We ran PET-OMAD-S (machine-learned potential) on antifluorite lithium selenide and found that its mean atomic volume is 18 A^3/atom. Experimentally, it has a volume of 18.05 Å³/atom (diffraction). We ran PBEsol on NbCu [P6$_{3}$/mmc] and found that its mean atomic volume is 16 A^3/atom. We ran AM05 on RuPtAgAl [F$\bar{4}$3m] and found that its mean atomic volume is 15 A^3/atom. We ran PBE on hexagonal close-packed magnesium (+1.5% biaxial strain in the (0001) plane) and found that its mean atomic volume is 23 A^3/atom. Measurements on unstrained Mg (P63/mmc) find a volume of 23.24 Å³/atom (diffraction). We ran PBEsol on defect chalcopyrite CdGa2Te4 [I-4] and found that its mean atomic volume is 31 A^3/atom. In experiments on CdGa2Te4 (I-4), the volume is 31.32 Å³/atom (diffraction). We ran PET-OMAD-S (machine-learned potential) on Ge2Si [I41/amd] and found that its mean atomic volume is 22 A^3/atom. We ran SevenNet-l3i5 (machine-learned potential) on Ru$_{2}$RhPt [I4/mmm] and found that its mean atomic volume is 14 A^3/atom. When MgCdSe2 [P3m1] is calculated with PBEsol, the mean atomic volume is 27 A^3/atom.